LDA predicts that tetragonal intermetallic TiCo2Ni (space group #123) (+0.8% biaxial strain parallel to (100)) has a net spin moment of 0.35 μB per atom.

PET-MAD-S 1.6 (machine-learned potential) predicts that tetragonal BST 50/50 (space group #123) (P = 3 GPa) has a volume per atom of 12.1 Å³ per atom.

PBE gives monoclinic HfSi3O8 (space group #5) (remark: doubtful) a harmonic average of the effective mass of holes over crystal directions of 2.215 m_e.

SevenNet-l3i5 (machine-learned potential) predicts that Pb2ScTaS6 (space group C2/m) (remark: without LO-TO splitting) has an ω_max(Γ) of 404 cm^-1.

SevenNet-l3i5 (machine-learned potential) gives beta-AlPt (remark: without LO-TO splitting) an ω_max(Γ) of 195 cm^-1.

PBE predicts that L12-ordered Fe3Pd (P = 3 GPa) has an a-axis length of 3.708 Å, a density of 8.924 g cm⁻³, a mean nearest-neighbour distance of 2.622 Å and an average of the 12 shortest interatomic distances from the Pd site of 2.622 Å. Experiment gives Fe3Pd (Pm-3m) at ambient pressure a = 3.818 Å (diffraction).

PBE+U gives tetragonal Sr2CrSO6 (space group #87) a net spin moment of 0.40 μB per atom.

PBE+D3(BJ) predicts that orthorhombic AlP3N4 (space group #25) has a density of 3.387 g cm⁻³, a mean nearest-neighbour distance of 1.686 Å, an a-axis length of 2.927 Å, a b of 5.023 Å, a lattice parameter c of 5.868 Å and an average of the 3 shortest interatomic distances from the P site of 1.783 Å.

PBEsol gives AuCu5Sn6 (space group P-3m1) (+0.75% uniaxial strain along [0001]) an average DOS within approximately ±0.4 eV of the Fermi level of 0.322 states/eV per atom, an energy relative to the unstrained structure of 0.363 meV per atom and a stress along the uniaxial loading direction (positive for tension) of 1.009 GPa.

PBEsol gives a 2D form of Mn2S2Se (remark: doubtful: the average over energy may be far from the value at the Fermi level itself, and can even change the other way) a spin polarization near the Fermi level of 84.67 %.

PBE+D3(BJ) predicts that β-Si3N4 (space group P63/m) (started as P63/m) has a volume per atom of 10.5 Å³ per atom. Experimentally, Si3N4 (P63/m) has a volume of 10.39 Å³/atom (200 K, diffraction).

PET-MAD-S 1.6 (machine-learned potential) gives orthorhombic ordered In0.625Al0.375N (space group #35) a formation enthalpy of -0.63 eV/atom.